{"formula": "ilmenite-type MgGeO3", "sg": "R-3", "xc": "r2SCAN", "volume [Å³/atom]": 9.7, "lab value": "volume 9.67 Å³/atom (diffraction)"}
{"formula": "ordered Ba0.5Sr0.5Ga2", "sg": "F-43m", "xc": "PBEsol", "volume [Å³/atom]": 22.9}
{"formula": "GaAlBAs3", "sg": "P3m1", "xc": "r2SCAN+D3(BJ)", "volume [Å³/atom]": 19.6}
{"formula": "SrPtAs", "sg": "I41md", "xc": "SCAN", "volume [Å³/atom]": 22.7}